First-principles data

Calculations on Ge5Te6 (space group R-3m) with r2SCAN+rVV10 yield a volume per atom of 27.1 Å^3/atom.
With r2SCAN+rVV10, we obtain for Ag2ZnSiS4 (space group Pc) a volume per atom of 20.5 Å^3/atom.
With r²SCAN, we obtain for Ca4TiN4 (space group P-1) a volume per atom of 15.7 Å^3/atom. Experimentally, it has a volume of 15.77 Å³/atom (diffraction).
Calculations on YFe5Al7 (space group Imm2) with r²SCAN yield a volume per atom of 14.5 Å^3/atom.
Calculations on tristrontium magnesium disilicate (space group C2/c) with r²SCAN yield a volume per atom of 12.8 Å^3/atom. Experiment gives Sr3MgSi2O8 (P21/c) a volume of 12.78 Å³/atom (diffraction).
With r²SCAN, we obtain for SrGeTeO6 (space group P312) a volume per atom of 13.5 Å^3/atom. In the lab, it shows a volume of 13.34 Å³/atom (diffraction).
With r²SCAN, we obtain for Ag3AuIn (space group Pnma) a volume per atom of 18.3 Å^3/atom.
Calculations on Ca6RuO7(OH) (space group I4mm) with r²SCAN yield a volume per atom of 13.2 Å^3/atom.
With r2SCAN+rVV10, we obtain for barium orthotitanate (space group I4/mmm) a volume per atom of 15.1 Å^3/atom. In the lab, Ba2TiO4 (P21/c) shows a volume of 17.61 Å³/atom (diffraction).
Calculations on Zr4Co2Cd2In3 (space group P2/m) with r²SCAN yield a volume per atom of 20.2 Å^3/atom.
With r2SCAN+rVV10, we obtain for Ta3Te4Se2 (space group C2/m) a volume per atom of 25.4 Å^3/atom.
With r2SCAN+rVV10, we obtain for orthorhombic perovskite neodymium scandate a volume per atom of 12.9 Å^3/atom. Measurements on it find a volume of 12.91 Å³/atom (diffraction).